Computed values

* InGa2As2Sb (space group P3m1), +2.4% uniaxial strain along [1-100]: r2SCAN meta-GGA volume per atom 27.1 A^3/atom
* Mg₂Sn₃O₅ (space group R3m): SevenNet-0 (machine-learned potential) volume per atom 17.2 A^3/atom
* Na₂Zn (space group I4/mcm): DFT-LDA (remark: doubtful: it relaxed to a cell whose proportions differ from the given one's by over 8%) volume per atom 23.3 A^3/atom
* AgAlO₂ (space group R3m): PET-OMat-S (machine-learned potential) volume per atom 11.1 A^3/atom; vs measured: AgAlO2 (P63/mmc): volume = 11.09 Å³/atom (diffraction)
* CSiO4 (space group P-3m1): MACE-MPA-0 (machine-learned potential) volume per atom 13.8 A^3/atom
* TiSnS₄ (space group P3̄m1), (0001) biaxial strain, ε = -1.6%: SevenNet-0+D3(BJ) (machine-learned potential) volume per atom 19.8 A^3/atom
* ordered Sc₀.₆₂₅Al₀.₃₇₅N (space group P6̄m2), P6̄m2 site ordering, fraction of unlike pairs = 75%: r2SCAN meta-GGA volume per atom 12.2 A^3/atom
* TbFe₃Ge₉ (space group R32): DFT (PBE) volume per atom 16.7 A^3/atom
* Ba₂SrMn₃O₇ (space group Pmmm): PBE+U volume per atom 14.9 A^3/atom
* MnPt₂Al (space group Fm3̄m): DFT (PBEsol) volume per atom 14.4 A^3/atom
* K₃SbTe₄ (space group R3c), ε_[112̄0] = -0.8%, uniaxial: MACE-MPA-0 (machine-learned potential) volume per atom 41.7 A^3/atom
* VSnSe4 (space group P-3m1): PBE+D3(BJ) volume per atom 22.4 A^3/atom
* Na₄BaS₂Br₂ (space group P4/mmm): DFT (PBEsol) volume per atom 31.1 A^3/atom
* NaBi₂ (space group Fd3̄m): DFT-LDA volume per atom 32.4 A^3/atom
* baddeleyite-type NbNO (space group P2₁/c), (001) biaxial strain, ε = +3%: MACE-MPA-0 (machine-learned potential) volume per atom 11.5 A^3/atom; vs measured: unstrained NbNO (P21/c): volume = 10.65 Å³/atom (diffraction)
* K₂FeCoSe₄ (space group C2), (001) biaxial strain, ε = -2.4%: MACE-MPA-0 (machine-learned potential) volume per atom 26.0 A^3/atom
* Mg₂PdZn (space group P4/mmm), ε_[110] = -1%, uniaxial: DFT (PBE) volume per atom 16.9 A^3/atom
* Hf₃NbTi₂C₆ (space group C2/m), (001) biaxial strain, ε = +0.5%: PET-MAD-S 1.6 (machine-learned potential) volume per atom 11.6 A^3/atom
* wurtzite BeSe: AM05 volume per atom 17.0 A^3/atom
* PtNiSi (space group F4̄3m): DFT (PBE) volume per atom 14.8 A^3/atom
* ordered In₀.₇₅Ga₀.₂₅P (space group P3m1), ε_[11̄00] = +2%, uniaxial: SevenNet-0 (machine-learned potential) volume per atom 25.2 A^3/atom
* PdNiSi2 (space group Pmc21), -1% biaxial strain in the (100) plane: DFT (PBE) volume per atom 13.5 A^3/atom
* alumotantite (AlTaO₄): MACE-MPA-0+D3(BJ) (machine-learned potential) volume per atom 10.2 A^3/atom; vs measured: volume = 10.06 Å³/atom (diffraction)
* PbZnSeTe (space group Fmmm): revPBE volume per atom 31.1 A^3/atom